[GW (G₀W₀@PBE)] rock-salt NaCl (Fm-3m): calculated band gap = 7.88 eV; vs observed: band gap = 8.5 eV (NaCl structure, approximate value)
[PBE] Mo4Ge3Sn (R3m): formation energy = 0.34 eV/atom
[LDA (VWN)] Ru4NiSi10 (I4/m), on the lattice of Co4NiSi10: density of states within about 0.4 eV of the Fermi level = 0.204 states/eV per atom
[r2SCAN] MnP-type PdSn, (100) biaxial strain, ε = +1%: volume = 19.7 Å³/atom; vs observed: unstrained PdSn (Pnma): volume = 18.74 Å³/atom (diffraction)